First-principles data

With r²SCAN, we obtain for BiCu3S3 (R3m) a mean atomic volume of 18.4 Å^3/atom. When BiCu3S3 (P212121) is measured, the volume is 19.26 Å³/atom (diffraction). With r2SCAN+U, we obtain for BeCrO4 (I-4) a calculated direct band gap of 2.88 eV. Calculations on InBaRbTe$_{3}$ (Cmcm) with HSE yield a calculated bandgap of 1.39 eV. Calculations on BaLu2NiO5 (P4/mbm) with r²SCAN yield a mean atomic volume of 12.6 Å^3/atom. In experiments on BaLu2NiO5 (Pnma), the volume is 13.13 Å³/atom (diffraction). Calculations on Li4TiS4 (I222) with HSE yield a calculated bandgap of 3.53 eV. With r²SCAN, we obtain for Al$_{2}$LuLaO$_{6}$ (R3) a total magnetic moment per atom of 0.00 μB/atom. Calculations on AlScBa$_{2}$Po$_{5}$ (Cmc2$_{1}$) with r²SCAN yield a calculated bandgap of 1.10 eV. With HSE06 defect energies in mass action, we obtain for Cd-doped GaSe (10^17.68 cm⁻³) grown at 900 °C with an anion share of 0.77 a log10 hole carrier concentration (cm-3) of 16.12 and a supersaturation Δμ of -0.0352 eV. With r²SCAN, we obtain for Si: the Si(001) surface with 1 As, 1 P and 3 H added, structure 93a416 an E − E$_{initial}$ of -4.51 eV. Calculations on TlPd$_{3}$ (Pm$\bar{3}$m) with r²SCAN yield a total magnetic moment per atom of 0.00 μB/atom. With PBE, we obtain for Au$_{3}$Pd/Os/Ir(111) under +0.8% strain at 90 °C a normalized first moment of the d-projected DOS of -3.87 eV, an energy change of the most favourable swap with the second atomic layer of 0.99 eV, a M–CO stretching frequency of atop CO of 402 1/cm and a CO surface coverage of 0.23 ML. Calculations on BiB3O6 (P-3) (no spin) with r²SCAN yield a crystallographic density D$_{x}$ of 4.54 g/cm3 and a cohesive energy of 6.05 eV atom⁻¹. Experiment gives BiB3O6 (α, C2) a density of 5.033 g/cm³ (single crystal).